DFT results

Q: What does r²SCAN give for RbKMn₂F₁₀ [Pmc2₁]?
A: The largest spin moment on one atom is 2.800 μB.

Measurements on MnS (α, Fm-3m) find an ordered moment of 5 μB (for Mn, low temperature, neutron diffraction).
Q: What does WC give for MnS [P63/mmc]?
A: The largest spin moment on one atom is 3.911 μB.

When unstrained BiNiO3 (P-1) is measured, the ordered moment is 1.76 μB (for Ni, 5 K, neutron powder diffraction).
Q: What does GGA-PBE give for BiNiO3 [R3c] (+4.5% biaxial strain in the (11-20) plane)?
A: The largest spin moment on one atom is 0.645 μB, the energy relative to the unstrained cell is 22.29 meV/atom and the mean in-plane stress, positive in tension is 6.530 GPa.

Task: estimate the r²SCAN result for O3-type sodium chromite.
Answer: largest spin moment on one atom 2.890 μB